DFT results

* Na2LiAg3C6 (R32): PBEsol (remark: without LO-TO splitting) highest Γ-point phonon frequency 1977 1/cm
* monoclinic Pt3Si, -1% isotropic strain within the (100) plane: PBEsol atomic volume 14.5 Å³ per atom
* CTe2 (Pbcn): HSE06+D3 (remark: doubtful: two programs disagree under rev-vdW-DF2) mean distance to the closest neighbouring atom 1.895 Å, mean distance between the Te site and its first-shell neighbors 1.895 Å
* CaAu2Sn7 (I4/mmm): r2SCAN atomic volume 26.2 Å³ per atom
* Hf3ZrPd4Ge4 (Cm), -0.5% uniaxial strain along [100]: PET-OMat-S (machine-learned potential) atomic volume 17.7 Å³ per atom
* YbPt5 (Cm): r2SCAN formation energy from the elements -0.55 eV atom⁻¹
* Ba3Ge4 (Immm), at 6 GPa: PBEsol density of electronic states g(E) within roughly 0.2 eV on either side of the Fermi level 0.507 states/eV per atom
* Sr2PdH4 (I4/mmm): PET-MAD-S 1.6 (machine-learned potential) frequency of the lowest Γ-point optical mode (negative values denote imaginary frequencies) 94.39 1/cm
* HgIrF6 (R-3): SevenNet-0 (machine-learned potential) Voigt–Reuss–Hill shear modulus 7.29 GPa, VRH-averaged elastic modulus E 18.32 GPa, elastic modulus C11 18.43 GPa, elastic modulus C12 2.53 GPa, elastic modulus C13 13.52 GPa, elastic modulus C33 38.68 GPa
* Ca2LuRuO6 (C2/m): SevenNet-0 (machine-learned potential) formation energy from the elements -2.50 eV atom⁻¹
* SrZnBiF (P4/nmm), +1% isotropic strain within the (001) plane: Hartree-Fock atomic volume 25.5 Å³ per atom
* ordered Hg0.2Zn0.8S0.6Se0.4 (Imm2): r2SCAN+SOC atomic volume 21.9 Å³ per atom
* NbSe2Cl2, sheet, +1% uniaxial strain in its plane, at right angles to a shortest lattice vector: HSE06 theoretical smallest direct gap 2.131 eV, energy relative to the unstrained structure 0.492 meV per atom, 2D uniaxial stress σ (positive in tension) 0.532 N/m
* AgSn2Sb (Imma): PBEsol formation energy from the elements 0.07 eV atom⁻¹
* In2Al5As4P3 (R3m), at 2 GPa: PBEsol atomic volume 22.6 Å³ per atom
* Ti5In11 (P4mm): PET-OMAD-S (machine-learned potential) compression modulus 86 GPa
* Rh5Ni2 (I4/mmm), at 6 GPa: PET-OMat-S (machine-learned potential) atomic volume 12.8 Å³ per atom
* ordered PbSe0.5S0.5 (P4/mmm): PBEsol (remark: doubtful: the gap is so narrow that the bands may be crossed or inverted) theoretical smallest direct gap 0.070 eV; vs observed: PbSe0.5S0.5 (alloy, Fm-3m): band gap 0.33 eV (300 K)
* ordered Cs1.5Rb0.5O (P-4m2): HSE06 theoretical smallest direct gap 2.743 eV
* InGa5AsBi5 (P3m1), on the lattice of InGa5AsSb5: TASK theoretical E_g 0.00 eV
* Zr2CoGe (P21/m), -0.5% biaxial strain in the (010) plane: PET-OMat-S (machine-learned potential) energy relative to the unstrained structure 0.366 meV per atom, average of the two in-plane principal stresses (tension taken as positive) -0.683 GPa
* Fe9Co2Pt (P4/mmm): LDA compression modulus 229 GPa
* Re2MoS6, two-dimensional structure: r2SCAN formation energy from the elements -0.53 eV atom⁻¹
* Y2Al3Si2 (C2/m): PBEsol formation energy from the elements -0.61 eV atom⁻¹